Task: estimate the GGA-PBEsol result for Pb2MoWO8 (I-4).
Answer: v_L (polycrystal) 3.766 km s⁻¹, transverse sound velocity v_t of the polycrystalline aggregate 1.839 km s⁻¹ and Debye temperature Θ_D from the average sound velocity 250.7 K

Task: estimate the GGA-PBEsol result for Zn2Th3La (Fmm2).
Answer: v_L (polycrystal) 3.178 km s⁻¹, transverse sound velocity v_t of the polycrystalline aggregate 1.643 km s⁻¹ and Debye temperature Θ_D from the average sound velocity 185.1 K

Q: What does PET-OMat-S (machine-learned potential) give for GeSn4SiN8 (Pm)?
A: The v_L (polycrystal) is 5.802 km s⁻¹, the transverse sound velocity v_t of the polycrystalline aggregate is 2.711 km s⁻¹ and the Debye temperature Θ_D from the average sound velocity is 366.9 K.

Task: estimate the MACE-MPA-0 (machine-learned potential) result for Ga3Al5PAs7 (Cm).
Answer: v_L (polycrystal) 5.589 km s⁻¹, transverse sound velocity v_t of the polycrystalline aggregate 2.975 km s⁻¹ and Debye temperature Θ_D from the average sound velocity 347.4 K

Task: estimate the PET-OMat-S (machine-learned potential) result for cubic GaP.
Answer: v_L (polycrystal) 5.942 km s⁻¹, transverse sound velocity v_t of the polycrystalline aggregate 3.523 km s⁻¹ and Debye temperature Θ_D from the average sound velocity 422.0 K
Experimentally, it has a longitudinal speed of sound of 6.3 km/s, a transverse speed of sound of 3.75 km/s and a Debye temperature of 460 K (cubic).

Q: What does PET-OMAD-S (machine-learned potential) give for Ga3AlIn2N6 (Cm)?
A: The v_L (polycrystal) is 6.655 km s⁻¹, the transverse sound velocity v_t of the polycrystalline aggregate is 3.630 km s⁻¹ and the Debye temperature Θ_D from the average sound velocity is 519.5 K.

Task: estimate the PET-OMAD-S (machine-learned potential) result for CsCl-type CsBr (Pm-3m).
Answer: v_L (polycrystal) 2.434 km s⁻¹, transverse sound velocity v_t of the polycrystalline aggregate 1.398 km s⁻¹ and Debye temperature Θ_D from the average sound velocity 137.4 K
In the lab, it shows a longitudinal speed of sound of 2.464 km/s (CsCl structure, polycrystal, derived from elastic constants and density, VRH average), a transverse speed of sound of 1.413 km/s (CsCl type, single crystal, 286 K, Hill average of single-crystal constants, ultrasonic pulse) and a Debye temperature of 149 K (from elastic constants, ultrasonic elastic constants at low temperature).

Q: What does GGA-PBEsol give for In3Ag2NaS6 (C2/m)?
A: The v_L (polycrystal) is 4.373 km s⁻¹, the transverse sound velocity v_t of the polycrystalline aggregate is 2.200 km s⁻¹ and the Debye temperature Θ_D from the average sound velocity is 272.4 K.

Task: estimate the revPBE+D3(BJ) result for Si3As4 (P-43m).
Answer: v_L (polycrystal) 5.471 km s⁻¹, transverse sound velocity v_t of the polycrystalline aggregate 3.311 km s⁻¹ and Debye temperature Θ_D from the average sound velocity 398.4 K

Task: estimate the r²SCAN result for bcc Fe (remark: doubtful).
Answer: v_L (polycrystal) 5.763 km s⁻¹, transverse sound velocity v_t of the polycrystalline aggregate 2.866 km s⁻¹ and Debye temperature Θ_D from the average sound velocity 421.1 K
Experiment gives it a longitudinal speed of sound of 5950 m/s (293 K), a transverse speed of sound of 3.24 km/s (α, 298 K) and a Debye temperature of 467 K (bulk Fe, approximate value).

Task: estimate the SevenNet-0 (machine-learned potential) result for CsKSe (F-43m).
Answer: v_L (polycrystal) 2.507 km s⁻¹, transverse sound velocity v_t of the polycrystalline aggregate 1.155 km s⁻¹ and Debye temperature Θ_D from the average sound velocity 108.3 K

Q: What does GGA-PBEsol give for AuAgK4As2 (C2/m)?
A: The v_L (polycrystal) is 2.980 km s⁻¹, the transverse sound velocity v_t of the polycrystalline aggregate is 1.633 km s⁻¹ and the Debye temperature Θ_D from the average sound velocity is 176.8 K.

Q: What does SevenNet-0 (machine-learned potential) give for Ga4Al2P3As3 (Cm)?
A: The v_L (polycrystal) is 5.269 km s⁻¹, the transverse sound velocity v_t of the polycrystalline aggregate is 2.763 km s⁻¹ and the Debye temperature Θ_D from the average sound velocity is 327.4 K.

Q: What does PET-OMat-S (machine-learned potential) give for AlAgRhRu (F-43m)?
A: The v_L (polycrystal) is 5.035 km s⁻¹, the transverse sound velocity v_t of the polycrystalline aggregate is 2.284 km s⁻¹ and the Debye temperature Θ_D from the average sound velocity is 312.4 K.

Task: estimate the bond-order (force field) result for sphalerite-type CdTe.
Answer: v_L (polycrystal) 3.150 km s⁻¹, transverse sound velocity v_t of the polycrystalline aggregate 1.642 km s⁻¹ and Debye temperature Θ_D from the average sound velocity 168.7 K
Experiment gives it a longitudinal speed of sound of 3.08 km/s, a transverse speed of sound of 1.7 km/s (zincblende, 300 K) and a Debye temperature of 158 K (from elastic constants, from measured elastic constants).

Q: What does WC give for diamond-cubic Ge (remark: doubtful: the k-mesh, or the interpolation on it, may be too coarse)?
A: The v_L (polycrystal) is 4.883 km s⁻¹, the transverse sound velocity v_t of the polycrystalline aggregate is 2.796 km s⁻¹ and the Debye temperature Θ_D from the average sound velocity is 322.9 K.
Measurements on it find a longitudinal speed of sound of 5.295 km/s (cubic, 0 K), a transverse speed of sound of 3.207 km/s (cubic, 0 K) and a Debye temperature of 374 K (diamond, 300 K).